When CuAgF4 (P21/c) is calculated with r2SCAN+rVV10 (remark: doubtful: so small a gap may close between the k-points), the calculated electronic band gap is 0.04 eV.
We ran GGA-PBE on InNi2Sb (Pmn21) (-1.5% [010] uniaxial strain) and found that its maximum first-shell bond length around nickel is 2.906 Å.
We ran GGA-PBEsol on AlGa2N3 (P63mc) and found that its calculated smallest valence-to-conduction band gap at the same k-point is 2.500 eV. Experiment gives AlGa2N3 (alloy, P63mc) a band gap of 4.09 eV (film, photoluminescence peak).
When a 2D slab of germanium phosphide (biaxial in-plane strain ε = +0.5%) is calculated with LDA, the valence band maximum below the vacuum level is 5.83 eV.
When Mg5SSe3Te (Imm2) is calculated with GGA-PBE, the average electron effective mass is 0.21 m0.
When MnFePtPd (P4mm) (on the lattice of MnFePtNi) is calculated with GGA-PBE, the DOS near EF (about ±0.2 eV) is 0.683 states/eV per atom, the mean carrier speed at the Fermi energy is 4.163 10⁵ m/s, the spin polarisation in the vicinity of the Fermi level is -29.06 % and the maximum site-projected spin moment is 3.456 μ_B.
We ran GGA-PBE on Zn6S5Te (Cm) (+2% [100] uniaxial strain, lateral dimensions fixed) and found that its nearest-neighbor distance averaged over all atoms is 2.394 Å, its shortest center-to-vertex distance in the Zn coordination polyhedron is 2.337 Å and its maximum first-shell bond length around zinc is 2.632 Å.
We ran GGA-PBE on goethite (HFeO2) (Pnma) (remark: not the ground state; doubtful) and found that its DOS near EF (about ±0.4 eV) is 0.743 states/eV per atom and its spin polarisation in the vicinity of the Fermi level is -25.28 %.